* molybdenum digermanide (No. 180): DFT-HSE06 volume 14.8 Å³/atom; vs observed: MoGe2 (Pnma): volume 15.65 Å³/atom (diffraction)